Computed values

Cs8AgAu3Bi4 (C2/m) by HSE06 => calculated band gap 1.35 eV
Al4Cu2Fe (No. 166), (11-20)-oriented surface, 10.2 Å thick by PBEsol+DMFT => largest lasting moment of a d shell in the paramagnet 0.987 μB, largest instantaneous moment of a d shell 1.944 μB, mass enhancement of the quasiparticles 1.629
In2O3 (diindium trioxide) (No. 148), (11-20)-oriented surface, 5.5 Å thick by PBEsol => surface energy 1.13 J/m2
TaCu2KSe4 (No. 6) by DD-r²SCANH => calculated widest gap near the Fermi level 2.947 eV, calculated gap between filled and empty levels 2.947 eV
Y2Ge3 (Immm), (001) surface, 8.3 Å film by r²SCAN+SOC => work function 2.26 eV
GaPd2Mn (No. 139), Pd_{Mn}^{×} defect, 32 atoms per supercell by r2SCAN => density of states within about 0.4 eV of the Fermi level 0.386 states/eV per atom, spin polarisation near the Fermi level -19.35 %, net spin moment of the cell 31.04 μB, largest spin moment on one atom 4.157 μB
Zn2MgN2 (No. 164), (11-20)-oriented surface, 9.9 Å thick by HSE06 => electron affinity 3.43 eV
Li2MgTiO4 (I-4m2), (100) surface, 4.0 Å film by WC => ionization energy 5.69 eV
Ni5ZrB2 (No. 71), (100)-oriented surface, 5.1 Å thick by r2SCAN => mean distance to the nearest neighbour 2.065 Å, distance between the film's outermost nuclei 3.478 Å, shortest distance between two atoms 1.969 Å
CeS2 (cerium disulfide) (No. 225) by SevenNet-0 (machine-learned potential) => volume 23.6 Å³/atom; vs measured: CeS2 (Pnma): volume = 22.42 Å³/atom (diffraction)
HfNbCr4 (F-43m), Co substituting for Cr, 1 in 16 by SevenNet-l3i5 (machine-learned potential) => substitution energy -0.15 eV
IrNi6CuAg4 (Imm2) by PET-OMat-S (machine-learned potential) => energy of formation 0.24 eV/atom
Zr4TaN4 (I4/m), neutral Ta vacancy, 36-atom cell, from the pure elements by optPBE-vdW (remark: doubtful: it includes the strain energy of another functional's geometry) => defect formation energy 2.37 eV
Fe2Co5Ge (Pbam), (100) surface, 12.2 Å film by PBEsol => surface energy 2.67 J/m2
Bi2AgPtO6 (No. 146), Ag_{Bi}^{×} defect (site 2 of 2), 30 atoms per supercell by PBEsol (remark: doubtful: the average over energy may be far from the value at the Fermi level itself, and can even change the other way) => density of states within about 0.4 eV of the Fermi level 0.355 states/eV per atom
Hg2Zn4SSe5 (Cm) by HSE06 => lattice constant a 13.62 Å, lattice constant b 4.100 Å, lattice constant c 11.68 Å, density 6.145 g/cm³, mean distance to the nearest neighbour 2.463 Å, β of the conventional cell 115.4 °